Calculated properties

CsCl-type ZnRh / r2SCAN+rVV10 / theoretical band gap 0.00 eV
TiNiAc2O6 in R-3, #148 / DFT (r2SCAN) / cell volume per atom 12.6 Å3/atom
VMgO3 in P-1, #2, spin-paired calculation / DFT (PBE) / K_0 143 GPa
Gd(OH)S in P63mc / r2SCAN+rVV10 / cell volume per atom 15.3 Å3/atom
Li3PS4 in Pmn21 / DD-r2SCANH / energy by which the lowest direct gap exceeds the band gap with the DD-r2SCANH functional 0.00 eV
TcCrLiO4 in C2221, #20 / r2SCAN+U / ΔE_f -2.13 eV atom⁻¹
LaTaO4 in Cmcm / DFT (r2SCAN) / cell volume per atom 14.2 Å3/atom; vs observed: LaTaO4 (Cmc21): volume 13.72 Å³/atom (diffraction)
PtSr2O in R-3m, #166 / hybrid DFT (HSE06) / cell volume per atom 22.4 Å3/atom